Q: What does r²SCAN+rVV10 give for GeO (P63mc)?
A: The ρ is 4.667 g/cm^3, the average nearest-neighbor distance is 1.920 Å, the unit cell dimension a is 3.651 Å, the unit cell dimension c is 10.93 Å and the average distance from the Ge site to its 4 nearest neighbors is 2.111 Å.

Task: estimate the r²SCAN result for Al3 Zn1 Zr2 (P6_3/mmc).
Answer: ρ 5.260 g/cm^3, average nearest-neighbor distance 2.759 Å, unit cell dimension a 5.297 Å, unit cell dimension c 8.541 Å and average distance from the Zr site to its 16 nearest neighbors 3.125 Å

Q: What does r²SCAN give for Cr1 V1 (Pm-3m)?
A: The ρ is 7.049 g/cm^3, the average nearest-neighbor distance is 2.507 Å, the average bond length from V to its 8 closest atoms is 2.507 Å and the average bond length from Cr to its 8 closest atoms is 2.507 Å.

Q: What does r²SCAN+D3(BJ) give for TeSe2 (Cmmm)?
A: The ρ is 5.370 g/cm^3, the average nearest-neighbor distance is 2.712 Å, the unit cell dimension a is 5.319 Å, the length of lattice vector b is 8.474 Å, the unit cell dimension c is 3.918 Å and the minimum pair distance r_min around Te sites is 2.793 Å.

Q: What does r²SCAN give for Na4Hg4Te3Se (Cm)?
A: The ρ is 5.805 g/cm^3, the average nearest-neighbor distance is 2.731 Å, the unit cell dimension a is 18.85 Å, the length of lattice vector b is 5.657 Å, the unit cell dimension c is 7.848 Å and the ∠(a, c) of the conventional cell is 112.0 degrees.

Q: What does r²SCAN give for Nb1 Ta8 Zr1 (P-1)?
A: The ρ is 14.66 g/cm^3, the average nearest-neighbor distance is 2.846 Å, the unit cell dimension a is 5.526 Å, the length of lattice vector b is 5.532 Å, the unit cell dimension c is 6.649 Å and the average bond length from Nb to its 8 closest atoms is 2.896 Å.

Task: estimate the r²SCAN result for CaC2-type BaO2.
Answer: ρ 5.649 g/cm^3, average nearest-neighbor distance 1.883 Å, unit cell dimension a 3.810 Å, unit cell dimension c 6.858 Å and average distance from the Ba site to its 8 nearest neighbors 2.768 Å
As measured, it has a density of 5.43 g/cm³ (tetragonal) and a = 3.78 Å (diffraction).

Task: estimate the r²SCAN result for Ag1 Au1 In2 Pd1 (P3m1).
Answer: ρ 10.53 g/cm^3, average nearest-neighbor distance 2.774 Å, unit cell dimension a 4.555 Å, unit cell dimension c 5.628 Å and average distance from the Pd site to its 11 nearest neighbors 2.909 Å

Task: estimate the r²SCAN result for Pb5Se4Te (R3m).
Answer: ρ 7.293 g/cm^3, average nearest-neighbor distance 2.863 Å, unit cell dimension a 5.284 Å, unit cell dimension c 41.80 Å and average distance from the Pb site to its 4 nearest neighbors 3.005 Å

Task: estimate the GGA-PBEsol result for As2 Ga1 N2 Sb3 (Cmm2).
Answer: ρ 6.003 g/cm^3, average nearest-neighbor distance 2.233 Å, unit cell dimension a 7.994 Å, length of lattice vector b 8.383 Å, unit cell dimension c 5.060 Å and average distance from the Sb site to its first coordination shell 2.414 Å

Q: What does r²SCAN give for Na3TeO3F3 (R3)?
A: The ρ is 3.764 g/cm^3, the average nearest-neighbor distance is 2.040 Å, the unit cell dimension a is 5.660 Å and the average distance from the Na site to its first coordination shell is 2.622 Å.

Q: What does r²SCAN give for Ca1 Co2 Ge2 (I4/mmm)?
A: The ρ is 6.321 g/cm^3, the average nearest-neighbor distance is 2.467 Å, the unit cell dimension a is 3.935 Å, the unit cell dimension c is 10.29 Å and the average distance from the Co site to its 4 nearest neighbors is 2.310 Å.
Experimentally, it has a = 4, c = 10.33 Å.

Task: estimate the HSE result for Cu3 O6 Sc1 Y2 (C2/m).
Answer: ρ 4.881 g/cm^3, average nearest-neighbor distance 1.924 Å, unit cell dimension a 5.931 Å, length of lattice vector b 10.27 Å, unit cell dimension c 6.023 Å and ∠(a, c) of the conventional cell 109.2 degrees

Task: estimate the r²SCAN result for HfV2N (P4/nmm).
Answer: ρ 9.593 g/cm^3, average nearest-neighbor distance 2.222 Å, unit cell dimension a 3.171 Å, unit cell dimension c 10.13 Å and average distance from the Hf site to its 5 nearest neighbors 2.245 Å

Task: estimate the GGA-PBEsol result for O3 Pb1 Ti1 (Imma).
Answer: ρ 7.711 g/cm^3, average nearest-neighbor distance 2.034 Å, unit cell dimension a 5.297 Å, length of lattice vector b 5.304 Å, unit cell dimension c 9.292 Å and average bond length from Ti to its 6 closest atoms 1.978 Å
Measurements on O3 Pb1 Ti1 (P4mm) find a density of 7.94 g/cm³.

Q: What does r²SCAN give for Ag2 Al2 S1 Se3 (C2)?
A: The ρ is 4.723 g/cm^3, the average nearest-neighbor distance is 2.385 Å, the unit cell dimension a is 12.23 Å, the length of lattice vector b is 5.986 Å, the unit cell dimension c is 5.880 Å and the ∠(a, c) of the conventional cell is 118.3 degrees.